Computed values

According to r2SCAN, Hg3S2Te (space group Cm) has a mean atomic volume of 29.0 A^3/atom.

In experiments on BiO2 (C2/c), the volume is 13.98 Å³/atom (diffraction). According to SevenNet-l3i5 (machine-learned potential), BiO2 (space group C2/c) has a mean atomic volume of 14.9 A^3/atom.